Calculated properties

Calculations on anatase-type ZrO2 [I41/amd] (+1% uniaxial strain along [001]) with PET-MAD-S 1.6 (machine-learned potential) yield an atomic volume of 14 A^3/atom. In experiments on unstrained ZrO2 (P21/c), the volume is 11.70 Å³/atom (diffraction).
Calculations on YGa2AlO6 (yttrium gallium aluminum oxide) [Cm, #8] with r2SCAN meta-GGA yield an atomic volume of 12 A^3/atom.
With DFT (PBEsol), we obtain for BaHfAg2Sb4 (barium hafnium silver antimonide) [P4mm, #99] an atomic volume of 26 A^3/atom.
With MACE-MPA-0 (machine-learned potential), we obtain for K4AlTaCl12 [R-3m] (+2.4% biaxial strain in the (10-10) plane) (remark: doubtful: it relaxed to a cell whose proportions differ from the given one's by over 8%) an atomic volume of 32 A^3/atom.
Calculations on TiSiC2 [Cm, #8] ((001) in-plane biaxial strain of -0.8%) with PET-OMat-S (machine-learned potential) yield an atomic volume of 12 A^3/atom.
Calculations on Ag2Cu3Se4 [P-43m] (-0.8% biaxial strain in the (001) plane) with DFT (PBEsol) yield an atomic volume of 21 A^3/atom.
Calculations on ordered Ge0.75Sn0.25O2 [Immm, #71] with MACE-MPA-0 (machine-learned potential) yield an atomic volume of 10 A^3/atom.
With DFT (PBEsol), we obtain for rocksalt TiN (6 GPa) an atomic volume of 9 A^3/atom. Measurements on TiN (Fm-3m) at ambient pressure find a volume of 9.51 Å³/atom (diffraction).